At the PET-OMat-S (machine-learned potential) level, a neutral Ni vacancy in Sc₂Ni₂In in No. 127 (30-atom supercell, referenced to the pure elements) shows a formation energy of 0.87 eV. According to PBEsol, a neutral Si vacancy in B27 TiSi (32 atoms/cell) has a mean outward shift of the defect site's first shell of neighbours of -0.024 Å and a largest shift of a host atom of 0.129 Å. According to PBEsol, an Ag atom occupying a Ca lattice site in SrCaAsI in No. 25 (+1% biaxial strain in the (001) plane (indexed on the ordered cell), 12.5% Ag doping) (remark: doubtful: the moment doesn't fit the electron count, so bands are partly filled on this k-mesh) has a net spin moment of the cell of 0.750 μB and a largest spin moment on one atom of 0.093 μB. According to PBEsol, LaPt4In in I-4m2 (under +1% of biaxial strain in the (001) plane) has a density of states within about 0.4 eV of the Fermi level of 0.440 states/eV per atom. According to PBE, a neutral Si vacancy in ordered Ni₃Ge₀.₅Si₀.₅ in No. 123 (32 atoms/cell) (remark: doubtful) has a density of states within about 0.4 eV of the Fermi level of 0.782 states/eV per atom and a spin polarisation near the Fermi level of -21.31 %. According to PBEsol, a (010)-oriented slab of Ta₂O₅ (thickness of about 13 Å, with substitution of the outermost O by Se) has a mean distance to the nearest neighbour of 2.107 Å, a height between the outermost atoms of 13.69 Å and a distance from a replaced site to the nearest atom of the rest of the film of 2.559 Å. According to PBEsol, a (001)-oriented surface of NaMgAs in No. 129 (7.2 Å thick layer) has an electron affinity of 2.00 eV. According to PBE, Na₂LiBi₃S₆ in No. 12 has a shear modulus (Hill average) of 23.01 GPa, a Young's modulus (Hill average) of 58.08 GPa, a highest zone-centre vibration of the computed cell of 249.4 cm⁻¹, a Poisson's ratio (Hill average) of 0.262, a longitudinal speed of sound in a polycrystal of 3.737 km/s and a transverse speed of sound in a polycrystal of 2.122 km/s. At the PBE level, a (100)-oriented surface of HFeSe₂ in No. 62 (17.9 Å thick layer) (remark: doubtful) shows a density of states within about 0.2 eV of the Fermi level of 0.711 states/eV per atom. At the HSE06@PBE level, the (11-20) surface of SiSn in P63mc (4.2 Å film, hydrogen-capped) shows an ionization potential of 5.79 eV. At the PBE level, a (111)-oriented surface of L12 Fe₃Ni (8.3 Å thick layer) shows a surface energy of 2.09 J/m². At the PET-MAD-S 1.6 (machine-learned potential) level, a (101̄0)-oriented surface of Ru₂B₃ in No. 194 (10.0 Å thick layer) shows a surface energy of 2.85 J/m². At the LDA level, the (110) surface of ScAlN2 in P4/mmm (19.3 Å film) shows a theoretical band gap of 0.89 eV. When NiO (Fm-3m) is measured, the volume is 9.08 Å³/atom (diffraction). At the PBE level, NiO in No. 225 (remark: not the ground state) shows a volume of 9.3 Å³ per atom. At the PBEsol level, neutral O in an interstitial position in SnPtS₄ in No. 74 (24 atoms/cell) shows a largest shift of a host atom of 0.587 Å. According to revPBE, a neutral Ga-on-In antisite (site 2 of 2) in InGaAlAs3 in Pmm2 (24-atom cell, from the pure elements) (remark: doubtful: it includes the strain energy of another functional's geometry) has a formation energy of -0.56 eV.